Computed values

[DFT (r2SCAN)] Na2Ce2CrS6 (space group C2/m): first-neighbor distance r(Cr–S) = 2.46 angstrom, first-neighbor distance r(Ce–S) = 2.76 angstrom, first-neighbor distance r(Na–S) = 2.86 angstrom
[r2SCAN+U] monoclinic Li3Fe2RhO6 (space group C2/m, monoclinic): hull distance = 3 meV/atom, ρ_calc = 5.01 g/cc
[hybrid DFT (HSE06)] MoRu5Si4 (space group P4/mmm): theoretical E_gap = 0.0 eV
[DFT (r2SCAN)] PtGa5 (space group P21/m): ΔEf = -0.3 eV/atom
[DFT (r2SCAN)] La2IrPtZn (space group P4/nmm): partial DOS of La 5d states at EF per eV and La atom = 0.54, partial DOS of La 4f states at EF per eV and La atom = 0.051, partial DOS of Ir 5d states at EF per eV and Ir atom = 0.11, partial DOS of Pt 5d states at EF per eV and Pt atom = 0.15, partial DOS of Zn 3d states at EF per eV and Zn atom = 0.005
[DFT (r2SCAN)] monoclinic ordered K1.5Na0.5PbO3 (space group C2/m, monoclinic): electron effective mass mn* (density of states) = 0.41 m₀, conduction-band effective DOS at 300 K = 6.5e+18 per cm³, energy difference between the first and second conduction bands = 2.38 eV, hole mass = 7.3 m₀, density of states effective mass of holes = 22 m₀, hole effective density of states (Nv) at 300 K = 2.7e+21 per cm³
[hybrid DFT (HSE06)] monoclinic Al(H2PO2)3 (space group C2/c, monoclinic): theoretical E_gap = 7.4 eV
[r2SCAN shifted to the HSE06 gap] tetragonal SrHg2F8 (space group I422, tetragonal): long-wavelength index of refraction = 1.72, ion-clamped dielectric constant = 2.95, RI at 589 nm = 1.83, static electronic birefringence = 0.103, birefringence Δn at 589 nm = 0.177, direct absorption onset at α = 1 μm⁻¹ = 2.37 eV
[DFT (r2SCAN)] monoclinic CrP4 (space group C2/m, monoclinic): d ln M/d ln V = 1.59, modulus of hydrostatic compression = 97.7 GPa; vs expt.: CrP4 (C2/c): bulk modulus = 132.3 GPa (powder, X-ray diffraction in a diamond anvil cell)
[DFT (r2SCAN)] α-LaS2 (space group P2_1/c, monoclinic): hydrostatic pressure coefficient of the energy gap = -50.7 meV/GPa, theoretical volumetric deformation potential of the energy gap = 3.67 eV, theoretical volume deformation potential of the minimum direct band gap = 3.63 eV, modulus of hydrostatic compression = 72.5 GPa
[DFT (r2SCAN)] tetragonal ZrCuZn5 (space group P4/mmm, tetragonal): interband imaginary permittivity ε″ at 3 eV = 16, interband imaginary permittivity ε″ at 5 eV = 9.0
[DFT (r2SCAN)] orthorhombic PdAsS (space group Pmn2_1, orthorhombic): density of states at the Fermi energy = 0.55 per eV per atom